Calculated properties

Sb2S2Se in C2/m, neutral Sb vacancy (3-fold site), 30-atom cell; r2SCAN+D3(BJ); calculated largest spacing between adjacent energy levels near the Fermi level: 1.109 eV; calculated HOMO-LUMO energy gap ΔE_HL: 0.000 eV [experiment: Sb2S2Se (alloy, Pnma): band gap 1.42 eV (film, optical transmission)]
MgCd₂ZnS₄ in I-4, No. 82, neutral zinc on the magnesium site, 32-atom cell; RS-DDH; calculated largest spacing between adjacent energy levels near the Fermi level: 2.977 eV; calculated HOMO-LUMO energy gap ΔE_HL: 2.977 eV